DFT results

1. Hf2Zr2Os2PdPtSb4 (C2), (130) surface: r²SCAN (remark: may be polar) surface energy 1.81 J/m²
2. Pt3CaO6 (No. 65), temperature: 300: r²SCAN lattice thermal conductivity along c at 300 K by the Boltzmann equation in r2SCAN 50.41 W/(m K)
3. K2V4O13Se (No. 1): r²SCAN volume 16.6 Å³ per atom
4. IST (No. 71): r²SCAN spin polarisation of the current, negative for the minority spin 0.00 %, lowest plasma frequency of any direction 5.26 eV, highest plasma frequency of any direction 6.17 eV, resistivity times mean free path 17.9 10⁻¹⁶ Ω m², resistivity times mean free path, along the best axis 15.0 10⁻¹⁶ Ω m², resistivity times mean free path, along the worst axis 20.7 10⁻¹⁶ Ω m²
5. YScFe4 (F-43m): r²SCAN magnetic moment 1.19 μB per atom
6. Mo2ScB4P (No. 187), (10-12) face: r²SCAN surface energy 2.26 J/m²
7. Au3Rb4Br (No. 123): r²SCAN magnetic moment 0.00 μB per atom
8. antimony(III) oxyfluoride (No. 14): vdW-DF-cx volume 16.3 Å³ per atom; vs measured: SbOF (Pnma): volume = 16.62 Å³/atom (diffraction)
9. Ge19S22 (No. 38): r2SCAN+D4 with independent particles and HSE06's gap, where absorption reaches 1 per μm (remark: by direct transitions alone, 0.11 eV above the indirect gap) photon energy at which absorption reaches 1 per μm 1.52 eV
10. AlGePN4 (No. 24), temperature: 300: r²SCAN lattice thermal conductivity along c at 300 K by the Boltzmann equation in r2SCAN 75.58 W/(m K)
11. HgAg2GeS4 (No. 121), (001) face: r²SCAN surface energy 0.30 J/m²
12. BeWO(PO4)2 (P2/c), (110) surface: r²SCAN ionization energy 8.84 eV
13. titanium dioxide (No. 137): r²SCAN volume 9.8 Å³ per atom; vs measured: TiO2 (P42/mnm): volume = 10.40 Å³/atom (diffraction)
14. InCs6Sb3 (No. 11): r2SCAN+rVV10 density 4.71 g/cm³, energy above competing phases -45 meV/atom, cohesive energy 2.21 eV/atom
15. Be2NiV (No. 225), (211) face: GGA-PBEsol work function 4.51 eV
16. Nb5Ba2O9 (No. 123): r2SCAN, from the Fermi surface mean plasma frequency 3.05 eV
17. Bi2Sn2MgY2Li (No. 115): r2SCAN+rVV10 calculated band gap 0.00 eV
18. AlCs3O3 (No. 14): r²SCAN bulk modulus 25 GPa
19. Mo3N2 (P63/mmc): vdW-DF-cx formation energy -0.53 eV per atom
20. MgAl14O18(NO3)2(OH)6 (P-1): r2SCAN+rVV10 shear modulus 59 GPa, Young's modulus 149 GPa
21. SnMgTl2Te4 (No. 121): r2SCAN+rVV10 density 6.76 g/cm³, energy above competing phases -12 meV/atom, cohesive energy 3.01 eV/atom
22. Th3CrLu2O12 (No. 65): r2SCAN, from the elastic constants longitudinal sound speed of a polycrystal 5.36 km/s, shear sound speed of a polycrystal 2.58 km/s, Debye temperature from the elastic constants 352 K
23. InBiTeO6 (No. 33), temperature: 300: Boltzmann equation in PET-MAD, on a structure that the potential relaxed and DFT didn't mean lattice thermal conductivity at 300 K by the Boltzmann equation in a learned potential 2.91 W/(m K), mean lattice thermal conductivity with one isotope of each element at 300 K by the Boltzmann equation in a learned potential 2.92 W/(m K), mean width of the phonons, as a share of their frequency, at 300 K by the Boltzmann equation in a learned potential 2.00 %, share of the lattice thermal conductivity that is tunnelling between modes at 300 K by the Boltzmann equation in a learned potential 11.25 %, share of the heat-carrying phonons' scattering that is by four-phonon collisions at 300 K by the Boltzmann equation in a learned potential 4.8 %, free path beyond which half of the heat is carried at 300 K by the Boltzmann equation in a learned potential 39.0 nm
24. ZnMgTeSe (No. 160), temperature: 300: Boltzmann equation in PET-MAD, on a structure that the potential relaxed and DFT didn't share of the lattice thermal conductivity that is tunnelling between modes at 300 K by the Boltzmann equation in a learned potential 0.46 %, share of the heat-carrying phonons' scattering that is by four-phonon collisions at 300 K by the Boltzmann equation in a learned potential 16.5 %, free path beyond which half of the heat is carried at 300 K by the Boltzmann equation in a learned potential 129.0 nm, lattice thermal conductivity along a at 300 K by the Boltzmann equation in a learned potential 16.32 W/(m K), lattice thermal conductivity along b at 300 K by the Boltzmann equation in a learned potential 16.32 W/(m K), lattice thermal conductivity along c at 300 K by the Boltzmann equation in a learned potential 12.67 W/(m K)